DFT results

ordered Ga0.5Al0.5N (P3m1), -2.4% (10-10) biaxial strain, out-of-plane dimension fixed | PET-MAD-S 1.6 (machine-learned potential) | strain energy E_s: 19.02 meV atom⁻¹ | mean biaxial stress (tension positive): -12.29 GPa
AlB2-type HoB2 | MACE-MPA-0 (machine-learned potential) | mean atomic volume: 11.7 Å³ per atom [measured: volume = 11.85 Å³/atom (diffraction)]